Relaxed structures from a DFT study of interstitial As in BP (F-43m)

They can include metastable forms and reference structures, such as a clean host or a free molecule. Learned potentials proposed many of the starting structures, and made any amorphous part.

A periodic cell (AsB27P27, charge -3), relaxed in r2SCAN with forces of up to 0.61 eV/Å left:
55
Lattice="-6.8043 0 6.8043 0 6.8043 6.8043 -6.8043 6.8043 0" pbc="T T T"
B -2.204 2.166 0.138
B -4.612 4.593 0.215
B -0.026 2.229 2.242
B -2.265 4.533 2.294
B -4.55 6.8 2.275
P -3.411 3.381 3.388
P -5.691 5.671 3.366
P -7.934 7.91 3.358
B -8.822 4.776 4.155
B -4.724 8.858 4.325
B -4.552 4.53 4.517
B -9.067 9.047 4.518
B -6.782 11.293 4.512
B -6.826 6.774 4.555
P -5.686 3.387 5.636
P -7.976 5.626 5.633
P -3.405 5.669 5.635
P -10.21 7.919 5.639
P -5.689 7.917 5.629
P -7.935 10.189 5.636
P -9.801 3.771 6.508
B -4.542 2.255 6.781
B -6.826 4.498 6.787
B -2.269 4.526 6.779
B -9.104 6.776 6.796
B -4.54 6.8 6.778
B -6.798 9.067 6.788
P -5.675 5.646 7.881
P -12.487 7.912 7.896
P -7.951 7.928 7.892
P -3.405 7.914 7.91
P -10.213 10.186 7.882
P -5.696 10.19 7.942
P -7.917 12.483 7.87
P -7.904 3.349 7.969
P -10.242 5.722 8.001
B -4.536 4.511 9.031
B -6.808 6.786 9.045
B -2.252 6.848 8.986
B -6.778 11.334 9.018
B -4.547 9.049 9.063
B -9.089 9.064 9.051
P -10.16 12.565 10.04
P -10.247 7.896 10.137
P -12.555 10.129 10.093
P -7.889 10.223 10.074
P -7.929 5.662 10.203
P -5.676 7.921 10.186
B -9.095 6.817 11.325
B -6.831 9.087 11.309
B -11.311 13.579 11.302
As -10.448 10.462 11.385
P -7.964 7.962 12.438
P -12.396 12.392 12.428
B -6.785 6.775 13.541

A periodic cell (AsB27P27, charge -1), relaxed in r2SCAN with forces of up to 0.56 eV/Å left:
55
Lattice="-6.8043 0 6.8043 0 6.8043 6.8043 -6.8043 6.8043 0" pbc="T T T"
B -2.345 4.583 2.254
B -4.406 6.717 2.319
B -0.313 2.392 2.387
P -3.454 3.423 3.387
P -5.695 5.707 3.354
P -8.041 7.948 3.407
B -2.31 2.269 4.517
B -4.592 4.551 4.528
B -6.846 6.822 4.5
B -2.31 6.778 4.521
B -4.565 9.052 4.515
P -7.946 5.66 5.638
P -3.435 5.668 5.639
P -10.173 7.925 5.603
P -5.704 7.938 5.639
P -7.953 10.215 5.629
P -5.686 3.357 5.699
B -0.2 6.622 6.659
B -11.068 9.173 6.681
B -6.838 4.53 6.813
B -2.249 4.576 6.771
B -9.081 6.791 6.773
B -4.574 6.801 6.78
B -6.831 9.076 6.781
B -2.346 9.083 6.779
B -4.576 11.35 6.784
As -6.556 1.479 7.506
P -10.231 5.659 7.898
P -5.694 5.664 7.912
P -7.952 7.936 7.91
P -3.454 7.942 7.91
P -5.704 10.215 7.912
P -10.106 10.289 7.888
P -7.993 12.456 7.907
P -8.078 3.49 7.95
P -11.484 8.36 8.328
B -4.548 4.524 9.031
B -6.826 6.798 9.058
B -2.321 6.801 9.051
B -9.046 9.082 9.068
B -4.577 9.081 9.062
B -6.825 11.362 9.051
P -12.501 10.146 10.123
P -7.966 5.664 10.18
P -10.164 7.907 10.244
P -5.701 7.937 10.189
P -7.927 10.212 10.194
P -10.249 12.465 10.178
B -6.796 4.504 11.29
B -4.566 6.808 11.331
B -6.83 9.05 11.341
B -9.098 11.335 11.319
P -8.041 7.899 12.394
P -10.262 10.207 12.434
P -12.516 12.46 12.431

A periodic cell (AsB27P27, charge +1), relaxed in r2SCAN with forces of up to 0.61 eV/Å left:
55
Lattice="-6.8043 0 6.8043 0 6.8043 6.8043 -6.8043 6.8043 0" pbc="T T T"
B -2.142 0.123 2.135
B -0.031 2.238 2.217
B -2.292 4.518 2.282
B -4.555 6.78 2.282
P -3.422 3.392 3.412
P -5.681 5.65 3.411
P -7.871 8.006 3.387
P -9.471 6.4 3.799
B -0.051 4.505 4.549
B -4.568 9.023 4.548
B -4.649 0.094 4.646
B -2.277 2.281 4.552
B -8.98 4.426 4.642
B -4.557 4.516 4.559
B -6.791 6.796 4.552
B -2.293 6.78 4.56
P -5.689 3.384 5.684
P -3.425 5.647 5.687
P -7.921 5.66 5.706
P -5.681 7.912 5.693
P -10.217 7.956 5.706
P -7.965 10.195 5.692
B -6.835 4.522 6.816
B -9.092 6.785 6.835
B -4.549 6.773 6.834
B -11.358 9.04 6.817
B -2.296 9.047 6.83
B -6.825 9.052 6.824
B -9.105 11.326 6.834
B -4.558 11.32 6.837
B -6.834 13.579 6.83
P -7.974 3.391 7.934
P -5.725 5.655 7.917
P -12.487 7.903 7.935
P -3.434 7.935 7.94
P -10.222 10.152 7.919
P -7.942 12.443 7.938
P -10.227 5.651 7.951
P -7.958 7.918 7.955
P -5.691 10.185 7.952
B -4.744 4.331 8.872
B -6.829 6.775 9.094
B -9.102 9.048 9.094
B -4.554 9.057 9.094
B -6.819 11.322 9.093
P -7.971 5.648 10.216
P -10.229 7.906 10.216
P -5.704 7.932 10.202
P -12.601 10.08 10.177
P -7.945 10.173 10.202
As -10.944 11.745 10.579
B -6.827 9.05 11.373
P -7.966 7.911 12.489
P -10.227 10.146 12.519
P -12.538 12.455 12.522

A periodic cell (AsB27P27, charge -2, net moment 1 μB), relaxed in r2SCAN with forces of up to 0.52 eV/Å left:
55
Lattice="-6.8043 0 6.8043 0 6.8043 6.8043 -6.8043 6.8043 0" pbc="T T T"
B -2.201 2.164 0.122
B -4.624 4.612 0.248
B -0.026 2.227 2.236
B -2.26 4.535 2.297
B -4.545 6.815 2.278
P -3.406 3.384 3.382
P -5.684 5.667 3.371
P -7.938 7.917 3.359
B -4.685 8.875 4.318
B -4.545 4.526 4.513
B -6.823 6.776 4.543
B -9.07 9.049 4.515
B -6.788 11.298 4.511
P -5.68 3.387 5.631
P -7.98 5.614 5.626
P -3.401 5.664 5.631
P -10.207 7.918 5.635
P -5.681 7.916 5.619
P -7.935 10.189 5.63
P -9.796 3.787 6.561
B -4.542 2.251 6.773
B -6.82 4.499 6.779
B -2.264 4.528 6.772
B -9.097 6.776 6.79
B -4.535 6.799 6.768
B -6.793 9.067 6.777
P -5.677 5.65 7.867
P -12.484 7.916 7.894
P -7.939 7.919 7.881
P -3.409 7.914 7.905
P -10.211 10.191 7.877
P -7.919 12.48 7.873
P -7.898 3.357 7.967
P -10.238 5.733 8.016
P -5.699 10.185 7.952
B -4.544 4.522 9.01
B -6.802 6.782 9.04
B -2.249 6.849 8.987
B -9.075 9.055 9.023
B -6.787 11.329 9.023
B -4.544 9.046 9.063
P -10.166 12.558 10.039
P -10.219 7.901 10.137
P -12.557 10.14 10.085
P -7.889 10.198 10.076
P -7.922 5.662 10.201
P -5.672 7.914 10.183
B -8.889 11.484 10.985
B -9.083 6.812 11.32
B -6.821 9.076 11.303
B -11.31 13.582 11.3
As -10.56 10.528 11.471
P -7.956 7.955 12.436
P -12.404 12.4 12.436
B -6.784 6.779 13.544

A periodic cell (AsB27P27, net moment 1 μB), relaxed in r2SCAN with forces of up to 0.57 eV/Å left:
55
Lattice="-6.8043 0 6.8043 0 6.8043 6.8043 -6.8043 6.8043 0" pbc="T T T"
B -2.094 0.161 2.097
B -2.297 4.511 2.283
B -4.562 6.777 2.282
P -3.425 3.381 3.413
P -5.691 5.648 3.412
P -7.834 8.042 3.39
P -9.342 6.469 3.741
B -2.275 2.276 4.55
B -4.564 4.509 4.558
B -6.789 6.8 4.555
B -2.297 6.778 4.559
B -4.566 9.031 4.556
B -6.854 11.31 4.558
B -9.031 4.396 4.653
P -5.697 3.374 5.682
P -7.943 5.647 5.686
P -3.429 5.644 5.685
P -10.227 7.913 5.67
P -5.676 7.914 5.697
P -7.968 10.194 5.694
B -6.844 4.523 6.811
B -9.1 6.773 6.827
B -4.549 6.773 6.835
B -11.352 9.023 6.804
B -6.83 9.047 6.828
B -2.307 9.039 6.84
B -9.105 11.326 6.833
B -4.571 11.31 6.843
B -6.847 13.572 6.841
P -7.97 3.388 7.936
P -5.727 5.646 7.912
P -12.49 7.907 7.933
P -7.971 7.908 7.947
P -3.427 7.929 7.939
P -10.233 10.151 7.912
P -7.942 12.449 7.932
P -10.234 5.644 7.951
P -5.698 10.176 7.966
B -4.714 4.365 8.893
B -6.802 2.27 9.033
B -6.836 6.77 9.089
B -9.109 9.045 9.089
B -4.556 9.035 9.106
B -6.838 11.321 9.101
P -7.974 5.642 10.218
P -10.236 7.907 10.218
P -5.714 7.909 10.215
P -12.557 10.126 10.189
P -7.97 10.171 10.213
As -10.865 11.854 10.554
B -6.839 9.044 11.364
B -4.707 6.839 11.469
P -7.973 7.909 12.498
P -10.229 10.129 12.538
P -12.571 12.454 12.549

A periodic cell (AsB27P27, net moment 1 μB), relaxed in r2SCAN with forces of up to 0.57 eV/Å left:
55
Lattice="-6.8043 0 6.8043 0 6.8043 6.8043 -6.8043 6.8043 0" pbc="T T T"
B -4.837 6.514 2.048
B -4.518 2.292 2.293
B -6.756 4.588 2.306
B -2.276 4.559 2.29
B -9.056 6.824 2.292
B -6.789 9.07 2.288
P -3.385 3.422 3.423
P -7.923 7.957 3.419
P -5.678 5.672 3.452
B -6.775 2.294 4.562
B -9.052 4.573 4.564
B -4.505 4.562 4.563
B -11.328 6.822 4.554
B -6.786 6.84 4.566
B -9.053 9.092 4.561
B -2.142 6.726 4.673
B -4.609 9.198 4.679
P -5.643 3.422 5.679
P -7.922 5.703 5.685
P -3.38 5.683 5.698
P -10.191 7.959 5.672
P -5.659 7.963 5.7
P -7.915 10.232 5.681
B -9.056 2.29 6.829
B -6.784 4.558 6.823
B -9.073 6.826 6.832
B -4.513 6.829 6.828
B -0.032 6.797 6.788
B -11.325 9.076 6.829
B -6.766 9.102 6.824
B -4.544 11.319 6.797
B -9.04 11.383 6.826
P -10.24 5.583 7.878
P -12.586 7.906 7.867
P -7.883 7.983 7.931
P -10.161 10.268 7.93
P -7.922 3.424 7.953
P -5.651 5.693 7.952
P -3.382 7.964 7.959
P -5.653 10.228 7.957
P -7.921 12.497 7.955
P -10.42 7.822 8.806
B -8.885 9.26 9.032
B -6.786 6.838 9.095
B -11.309 11.358 9.091
P -7.928 5.692 10.204
P -5.65 7.965 10.223
P -12.447 10.211 10.204
P -7.846 10.304 10.228
P -10.189 12.496 10.222
As -9.828 8.307 10.707
B -6.79 4.546 11.327
P -7.885 7.936 12.518
P -10.213 10.269 12.523
P -12.471 12.479 12.466

A periodic cell (AsB27P27, charge -1), relaxed in r2SCAN with forces of up to 0.38 eV/Å left:
55
Lattice="-6.8043 0 6.8043 0 6.8043 6.8043 -6.8043 6.8043 0" pbc="T T T"
B -2.066 0.177 2.064
B -2.285 4.488 2.277
B -4.55 6.751 2.278
P -3.407 3.345 3.402
P -5.674 5.613 3.408
P -7.787 7.986 3.369
P -9.658 6.913 3.666
B -4.542 4.476 4.547
B -6.781 6.771 4.528
B -9.086 9.026 4.533
B -2.28 6.752 4.551
B -4.549 9.015 4.55
B -6.826 11.296 4.555
B -4.693 0.041 4.654
P -7.995 5.659 5.611
P -5.693 3.358 5.678
P -3.414 5.615 5.677
P -10.247 7.927 5.73
P -5.669 7.883 5.674
P -7.945 10.179 5.678
B -6.853 4.534 6.777
B -9.104 6.764 6.822
B -4.533 6.758 6.812
B -11.364 9.022 6.843
B -6.816 9.023 6.81
B -2.286 9.029 6.815
B -9.087 11.301 6.832
B -4.556 11.283 6.826
B -6.841 13.54 6.849
P -7.951 3.376 7.922
P -10.225 5.619 7.941
P -5.704 5.632 7.907
P -12.489 7.891 7.948
P -7.957 7.884 7.934
P -3.397 7.924 7.887
P -10.223 10.144 7.92
P -5.682 10.147 7.948
P -7.943 12.428 7.952
B -4.667 4.378 8.931
B -6.776 2.274 9.048
B -6.825 6.754 9.085
B -9.088 9.021 9.078
B -4.538 9.004 9.082
B -6.824 11.287 9.1
P -7.955 5.619 10.211
P -10.222 7.884 10.21
P -5.714 7.891 10.212
P -12.51 10.142 10.189
P -7.944 10.135 10.211
As -10.653 11.865 10.536
B -6.824 9.012 11.355
B -9.025 11.129 11.443
P -7.954 7.882 12.491
P -10.203 10.099 12.53
P -12.553 12.431 12.534

A periodic cell (AsB27P27, charge -1), relaxed in r2SCAN with forces of up to 0.60 eV/Å left:
55
Lattice="-6.8043 0 6.8043 0 6.8043 6.8043 -6.8043 6.8043 0" pbc="T T T"
As -6.41 7.5 1.459
B -2.292 4.535 2.257
B -0.242 2.361 2.369
P -3.428 3.406 3.397
P -5.663 5.672 3.388
P -8.042 7.957 3.454
B -2.302 2.262 4.545
B -4.573 4.537 4.545
B -6.822 6.81 4.527
B -4.533 9.048 4.526
B -2.256 6.794 4.563
P -7.939 5.664 5.648
P -10.188 7.935 5.614
P -7.938 10.201 5.639
P -5.674 3.397 5.661
P -3.412 5.666 5.657
P -5.679 7.933 5.65
B -4.35 2.398 6.626
B -0.16 6.688 6.621
B -6.814 4.521 6.809
B -2.251 4.551 6.767
B -9.078 6.799 6.783
B -4.551 6.801 6.792
B -6.811 9.069 6.788
B -2.29 9.073 6.786
B -4.55 11.344 6.799
P -7.989 3.425 7.921
P -10.191 5.64 7.914
P -5.681 5.668 7.921
P -7.945 7.937 7.915
P -3.423 7.937 7.92
P -5.684 10.206 7.92
P -10.13 10.305 7.893
P -7.991 12.435 7.894
P -11.365 8.466 8.246
B -4.537 4.543 9.043
B -11.154 6.715 9.144
B -6.819 6.799 9.065
B -2.309 6.796 9.069
B -9.047 9.081 9.062
B -4.552 9.075 9.066
B -6.809 11.346 9.056
P -12.47 10.146 10.13
P -7.939 5.654 10.197
P -5.684 7.935 10.192
P -7.915 10.217 10.192
P -10.236 12.471 10.188
P -10.126 7.905 10.262
B -4.552 6.807 11.331
B -6.804 9.068 11.343
B -13.58 11.298 11.304
B -9.081 11.339 11.322
P -7.968 7.938 12.432
P -10.227 10.204 12.446
P -12.489 12.457 12.433

A periodic cell (AsB27P27, charge -1), relaxed in r2SCAN with forces of up to 0.50 eV/Å left:
55
Lattice="-6.8043 0 6.8043 0 6.8043 6.8043 -6.8043 6.8043 0" pbc="T T T"
B -2.097 0.13 2.108
B -2.307 4.513 2.286
B -4.566 6.779 2.283
P -3.438 3.381 3.415
P -5.703 5.651 3.409
P -7.88 8.033 3.384
P -9.079 6.192 3.725
B -2.289 2.261 4.536
B -8.94 4.415 4.642
B -4.575 4.513 4.558
B -0.057 4.509 4.561
B -6.81 6.791 4.552
B -2.306 6.785 4.559
B -4.563 9.053 4.554
P -10.22 7.86 5.62
P -5.695 3.367 5.688
P -7.894 5.617 5.75
P -3.439 5.647 5.686
P -5.672 7.927 5.686
P -7.987 10.187 5.681
B -2.305 4.52 6.824
B -9.093 6.76 6.824
B -4.559 6.779 6.837
B -11.334 9.009 6.792
B -2.324 9.046 6.847
B -6.837 9.051 6.816
B -4.577 11.321 6.828
B -6.854 13.58 6.838
B -6.821 4.506 6.857
P -10.239 5.644 7.948
P -5.723 5.648 7.925
P -12.493 7.913 7.935
P -7.981 7.914 7.94
P -10.242 10.166 7.923
P -7.941 12.456 7.909
P -7.971 3.378 7.956
P -3.43 7.915 7.958
P -5.699 10.181 7.95
B -4.711 4.398 8.921
B -6.802 2.267 9.061
B -6.847 6.782 9.085
B -4.569 9.038 9.108
B -9.109 9.052 9.095
B -6.839 11.319 9.084
P -7.981 5.646 10.218
P -10.243 7.916 10.219
P -5.739 7.935 10.218
P -12.543 10.149 10.193
P -7.953 10.156 10.214
As -10.928 12.012 10.557
B -6.852 9.049 11.36
B -4.783 6.866 11.466
P -7.984 7.918 12.499
P -10.222 10.169 12.506
P -12.593 12.47 12.552

A periodic cell (AsB27P27, charge -1), relaxed in r2SCAN with forces of up to 0.40 eV/Å left:
55
Lattice="-6.8043 0 6.8043 0 6.8043 6.8043 -6.8043 6.8043 0" pbc="T T T"
As -7.474 6.299 1.439
B -4.505 2.315 2.248
B -2.312 0.207 2.339
B -6.653 4.458 2.34
P -3.375 3.445 3.385
P -5.592 5.695 3.418
P -7.932 8.037 3.428
B -6.769 2.3 4.545
B -2.238 2.303 4.517
B -9.029 4.561 4.519
B -4.492 4.591 4.544
B -6.776 6.846 4.522
P -5.644 3.437 5.646
P -7.91 5.707 5.638
P -3.383 5.702 5.649
P -10.18 7.954 5.622
P -5.645 7.978 5.643
P -7.927 10.21 5.588
B -6.662 0.153 6.625
B -2.437 4.356 6.579
B -4.546 2.256 6.746
B -9.047 2.308 6.775
B -11.312 4.574 6.782
B -6.78 4.576 6.779
B -9.044 6.839 6.778
B -4.505 6.842 6.797
B -6.787 9.122 6.775
P -7.912 3.444 7.907
P -10.179 5.708 7.907
P -5.654 5.713 7.909
P -12.423 7.998 7.888
P -7.92 7.982 7.903
P -3.387 7.997 7.907
P -10.334 10.146 7.875
P -5.615 10.233 7.906
P -8.47 11.249 8.188
B -4.544 4.557 9.03
B -6.785 6.85 9.049
B -9.052 9.099 9.037
B -6.78 2.317 9.053
B -9.05 4.575 9.052
B -11.31 6.833 9.054
P -10.138 12.476 10.114
P -7.915 5.711 10.178
P -10.192 7.948 10.178
P -5.636 7.97 10.18
P -7.886 10.192 10.238
P -12.462 10.252 10.176
B -6.794 4.57 11.314
B -9.047 6.83 11.332
B -11.318 9.108 11.31
B -11.28 13.6 11.28
P -7.912 7.986 12.422
P -10.179 10.248 12.435
P -12.43 12.504 12.409

A periodic cell (AsB27P27, charge +1), relaxed in r2SCAN with forces of up to 0.63 eV/Å left:
55
Lattice="-6.8043 0 6.8043 0 6.8043 6.8043 -6.8043 6.8043 0" pbc="T T T"
B -4.598 6.828 2.344
B -6.789 9.009 2.268
B -2.107 4.325 2.421
P -3.394 3.335 3.41
P -5.665 5.615 3.398
P -7.932 7.897 3.39
B -9.075 4.533 4.542
B -4.514 4.5 4.527
B -6.776 6.78 4.523
B -2.247 6.762 4.533
B -9.062 9.025 4.537
B -6.829 11.23 4.485
P -5.657 3.374 5.648
P -7.896 5.642 5.646
P -10.2 7.897 5.643
P -5.637 7.914 5.65
P -7.933 10.154 5.649
P -3.387 5.64 5.652
B -8.874 6.941 6.713
B -4.766 11.174 6.662
B -6.778 4.511 6.802
B -4.517 6.774 6.793
B -0.061 6.767 6.755
B -11.319 9.055 6.782
B -6.749 9.069 6.785
B -2.274 9.061 6.803
B -9.064 11.3 6.782
P -11.176 6.071 7.188
P -7.893 3.34 7.909
P -5.641 5.641 7.924
P -12.501 7.926 7.874
P -3.391 7.91 7.92
P -7.825 7.991 7.907
P -10.188 10.174 7.914
P -5.701 10.164 7.927
P -7.952 12.441 7.91
As -9.534 5.96 8.415
B -4.517 9.054 9.048
B -6.764 6.776 9.065
B -9.033 9.062 9.052
B -11.322 11.297 9.056
B -6.81 11.319 9.06
B -9.067 13.579 9.062
P -7.859 5.598 10.248
P -10.162 7.934 10.201
P -5.651 7.926 10.173
P -12.448 10.149 10.172
P -7.935 10.196 10.2
P -10.203 12.443 10.178
B -4.546 6.766 11.291
B -11.307 9.043 11.332
B -6.794 9.05 11.321
P -12.607 12.406 12.309
P -7.956 7.933 12.439
P -10.206 10.199 12.466

A periodic cell (AsB27P27, net moment 1 μB), relaxed in r2SCAN with forces of up to 0.58 eV/Å left:
55
Lattice="-6.8043 0 6.8043 0 6.8043 6.8043 -6.8043 6.8043 0" pbc="T T T"
B -4.516 4.531 0.023
B -4.506 2.252 2.287
B -6.767 4.527 2.278
B -2.25 4.528 2.301
B -9.054 6.782 2.28
B -0.124 2.318 2.362
B -4.353 6.629 2.427
P -3.379 3.384 3.422
P -5.638 5.63 3.426
P -7.933 7.907 3.423
B -9.04 4.516 4.547
B -2.264 6.728 4.533
B -6.769 6.785 4.545
B -9.022 9.054 4.542
B -4.524 4.496 4.576
B -11.311 6.803 4.565
B -4.499 9.036 4.553
P -5.65 3.341 5.713
P -7.896 5.645 5.676
P -3.377 5.63 5.677
P -10.121 7.921 5.651
P -5.636 7.914 5.677
P -7.882 10.191 5.672
B -0.173 6.622 6.687
B -11.057 9.213 6.706
B -6.774 4.52 6.835
B -9.023 6.784 6.82
B -4.507 6.775 6.814
B -6.762 9.052 6.819
B -2.297 9.056 6.8
B -8.99 11.349 6.811
P -6.688 1.476 7.366
P -10.152 5.627 7.939
P -5.632 5.645 7.946
P -7.887 7.916 7.95
P -3.389 7.915 7.941
P -5.638 10.191 7.95
P -10.056 10.269 7.925
P -7.938 12.434 7.944
P -7.981 3.442 7.952
As -11.694 8.258 8.347
B -6.762 6.774 9.09
B -9.004 9.053 9.097
B -11.285 11.32 9.073
P -7.896 5.635 10.213
P -5.639 7.918 10.213
P -12.427 10.177 10.204
P -7.886 10.192 10.214
P -10.183 12.459 10.219
P -10.109 7.876 10.276
B -6.784 9.03 11.342
B -13.544 11.311 11.351
P -8.017 7.878 12.373
P -10.202 10.198 12.468
P -12.449 12.465 12.481
